Simulation summary

## NaAlI4 in I-4, tetragonal, substitutional Ga impurity at the Al site, substituted fraction x = 1/8
B1WC results
theoretical widest band gap in the vicinity of the Fermi level: 4.271 eV
theoretical E_LUMO − E_HOMO: 4.271 eV

## tolovkite (IrSbS)
r2SCAN+rVV10 results
V/N: 18 Å3/atom
measured: IrSbS (Pca21): volume = 18.23 Å³/atom (diffraction)